Formula & Space group & Case & observed & Theory & Remark & Cell volume per atom [A^3/atom] \\
\hline
SrCuSb & P6_3/mmc, no. 194 & - & - & PBEsol & - & 25 \\
Ca4RhGa3 & Pmm2, no. 25 & - & - & PBEsol & - & 25 \\
Zn4AtI7 & Cm & - & - & LDA & - & 31 \\
TiCo7 & P-6m2, no. 187 & - & - & PBEsol & doubtful & 11 \\
SnO2 & I4/m, no. 87 & - & SnO2 (P42/mnm): volume 11.92 Å³/atom (diffraction) & r2SCAN & - & 15 \\
C6H16O4P2 & P-1, no. 2 & - & volume 9.21 Å³/atom (294 K, diffraction) & SevenNet-l3i5+D3(BJ) (machine-learned potential) & - & 9 \\
MgLi2SiS4 & Aem2, no. 39 & - & - & PBEsol+D3 & - & 20 \\
BaSrGe4O6 & Amm2 & - & - & HSE06 & - & 17 \\
CoPdO3 & R3c & R3 order with 100% unlike pairs & - & r2SCAN & - & 10 \\
VPd6Au2 & C2/m, no. 12 & - & - & HSE12s & doubtful & 16 \\
Mo3Rh4Ni & Cmm2, no. 35 & - & - & r2SCAN & - & 14 \\
CaAu5Si2 & Immm, no. 71 & -0.5% uniaxial strain along [010] & - & r2SCAN & - & 19 \\
SrZn2Au2Al2 & R-3m, no. 166 & - & - & rev-vdW-DF2 & - & 21 \\
SiO2 & P6_322, no. 182 & - & SiO2 (P3121): volume 12.58 Å³/atom (diffraction) & r2SCAN & - & 16 \\
Ge2S3Se & Cm & - & - & r²SCAN+D3(BJ) & - & 27 \\
MgCdSe2 & Cm, no. 8 & - & - & r2SCAN & - & 28 \\